Calculated properties

Calculations on YLuBi2 (space group P4/mmm) with PBEsol yield an elastic stiffness constant C33 of 148.2 GPa, an elastic stiffness constant C44 of 21.94 GPa, a ν_H of 0.258, an isotropic aggregate V_P of 3.337 km/s, a shear sound speed (polycrystalline) of 1.905 km/s and an elastic Debye temperature θ_D of 203.8 K.
With PBEsol, we obtain for LaCoAl6 (space group P4/mmm) (on the lattice of LaCoGa6) an elastic stiffness constant C33 of 207.1 GPa, an elastic stiffness constant C44 of 51.48 GPa, a ν_H of 0.273, an isotropic aggregate V_P of 6.577 km/s, a shear sound speed (polycrystalline) of 3.676 km/s and an elastic Debye temperature θ_D of 468.8 K.
With r²SCAN, we obtain for MoCu5 (space group P-62m, #189) an elastic stiffness constant C33 of 308.6 GPa, an elastic stiffness constant C44 of 49.04 GPa, a ν_H of 0.352, an isotropic aggregate V_P of 5.281 km/s, a shear sound speed (polycrystalline) of 2.524 km/s and an elastic Debye temperature θ_D of 366.7 K.
With r²SCAN, we obtain for silver thiogallate (space group P3m1, #156) an elastic stiffness constant C33 of 183.6 GPa, an elastic stiffness constant C44 of 15.02 GPa, a ν_H of 0.379, an isotropic aggregate V_P of 4.559 km/s, a shear sound speed (polycrystalline) of 2.010 km/s and an elastic Debye temperature θ_D of 253.7 K. As measured, AgGaS2 (I-42d) has a Poisson's ratio of 0.37 and a Debye temperature of 255 K (T -> 0 K).
With r²SCAN, we obtain for rutile SnO2 (space group P42/mnm) an elastic stiffness constant C33 of 436.4 GPa, an elastic stiffness constant C44 of 99.98 GPa, a ν_H of 0.295, an isotropic aggregate V_P of 7.031 km/s, a shear sound speed (polycrystalline) of 3.793 km/s and an elastic Debye temperature θ_D of 548.4 K. Experimentally, SnO2 (P42/mnm) has a C33 of 449 GPa (single crystal, ultrasonic pulse superposition), a C44 of 103.1 GPa (single crystal, 300 K), a Poisson's ratio of 0.29 (single crystal, Voigt-Reuss-Hill average of ultrasonic elastic constants), a longitudinal speed of sound of 7.046 km/s (single crystal, Voigt-Reuss-Hill average of ultrasonic elastic constants), a transverse speed of sound of 3.75 km/s (polycrystal, ultrasonic) and a Debye temperature of 563 K (rutile).
With LDA, we obtain for ScCrIr6 (space group P4/mmm, #123) an elastic stiffness constant C33 of 510.1 GPa, an elastic stiffness constant C44 of 259.8 GPa, a ν_H of 0.257, an isotropic aggregate V_P of 5.566 km/s, a shear sound speed (polycrystalline) of 3.182 km/s and an elastic Debye temperature θ_D of 438.6 K.
Calculations on NpB2 (space group P6/mmm) with PBEsol yield an elastic stiffness constant C33 of 513.3 GPa, an elastic stiffness constant C44 of 268.9 GPa, a largest on-site spin moment of 1.479 Bohr magnetons, a ν_H of 0.107, an isotropic aggregate V_P of 5.941 km/s and a shear sound speed (polycrystalline) of 3.942 km/s.
Calculations on Ca4PSe2Cl (space group I4/mmm) with HSE06 yield an elastic stiffness constant C33 of 73.09 GPa, an elastic stiffness constant C44 of 26.33 GPa, a ν_H of 0.220, an isotropic aggregate V_P of 5.311 km/s, a shear sound speed (polycrystalline) of 3.183 km/s and an elastic Debye temperature θ_D of 355.0 K.
With r²SCAN, we obtain for Cd3S2Te (space group P6_3mc, #186) an elastic stiffness constant C33 of 83.51 GPa, an elastic stiffness constant C44 of 12.52 GPa, a ν_H of 0.366, an isotropic aggregate V_P of 3.746 km/s, a shear sound speed (polycrystalline) of 1.724 km/s and an elastic Debye temperature θ_D of 189.3 K.
With r²SCAN, we obtain for La3PtPd8 (space group R-3m) an elastic stiffness constant C33 of 196.8 GPa, an elastic stiffness constant C44 of 29.60 GPa, a ν_H of 0.369, an isotropic aggregate V_P of 4.121 km/s, a shear sound speed (polycrystalline) of 1.879 km/s and an elastic Debye temperature θ_D of 235.4 K.
With PBEsol, we obtain for CsCdIrCl6 (space group P312, #149) an elastic stiffness constant C33 of 20.92 GPa, an elastic stiffness constant C44 of 6.35 GPa, a ν_H of 0.333, an isotropic aggregate V_P of 2.675 km/s, a shear sound speed (polycrystalline) of 1.340 km/s and an elastic Debye temperature θ_D of 142.2 K.
Calculations on Li2MgGeTe4 (space group I-4, #82) with WC yield an elastic stiffness constant C33 of 32.93 GPa, an elastic stiffness constant C44 of 11.37 GPa, a ν_H of 0.358, an isotropic aggregate V_P of 3.046 km/s, a shear sound speed (polycrystalline) of 1.433 km/s and an elastic Debye temperature θ_D of 152.2 K.
Calculations on La2RhIn4Pb2 (space group I4/mmm, #139) (constrained to the La2RhIn4Ge2 lattice) with r²SCAN yield an elastic stiffness constant C33 of 189.1 GPa, an elastic stiffness constant C44 of 22.29 GPa, a ν_H of 0.331, an isotropic aggregate V_P of 4.048 km/s, a shear sound speed (polycrystalline) of 2.035 km/s and an elastic Debye temperature θ_D of 234.3 K.
Calculations on FrK2Ag3Sb2 (space group R-3m, #166) with PBEsol yield an elastic stiffness constant C33 of 33.28 GPa, an elastic stiffness constant C44 of 15.90 GPa, a ν_H of 0.261, an isotropic aggregate V_P of 2.574 km/s, a shear sound speed (polycrystalline) of 1.463 km/s and an elastic Debye temperature θ_D of 152.8 K.
Calculations on Ti2Mo2Ru (space group I4/mmm, #139) with PBEsol yield an elastic stiffness constant C33 of 397.8 GPa, an elastic stiffness constant C44 of 91.72 GPa, a ν_H of 0.286, an isotropic aggregate V_P of 6.520 km/s, a shear sound speed (polycrystalline) of 3.570 km/s and an elastic Debye temperature θ_D of 482.4 K.
Calculations on Tl3ClBr2 (space group P-3m1, #164) with HSE06 yield an elastic stiffness constant C33 of 22.06 GPa, an elastic stiffness constant C44 of 10.52 GPa, a ν_H of 0.330, an isotropic aggregate V_P of 2.075 km/s, a shear sound speed (polycrystalline) of 1.046 km/s and an elastic Debye temperature θ_D of 104.6 K.